Crystal & Symmetry & System & Method & Calculated band gap [eV] & expt. \\
\hline
InScGa$_2$Al$_2$N$_6$ & Cm, no. 8 & - & HSEsol & 2.99 & - \\
W2S3Se & Cm & - & PBEsol & 0.83 & - \\
LiTaO$_3$ & C2/m, no. 12 & - & HSE06@PBE & 6.04 & LiTaO3 (R3c): band gap = 4.7 eV \\
Sr2HfZrO6 & C2/m & - & r2SCAN & 4.27 & - \\
TaW & Cmme & (110) surface, 5.2 Å film & PBEsol & 0.00 & - \\
zinc blende GaP (110) & F-43m, no. 216 & 15.6 Å film & PBE0@PBE & 2.48 & bulk GaP (zinc-blende, F-43m): band gap = 2.3 eV (indirect) \\
Pb$_3$SeTe$_2$ (10-10) & P-3m1, no. 164 & 15.5 Å film & PBEsol & 0.52 & - \\
β-quartz GeO$_2$ & P6$_2$22, no. 180 & - & PBE & 3.24 & GeO2 (rutile, P42/mnm): band gap = 4.68 eV (10 K, optical absorption) \\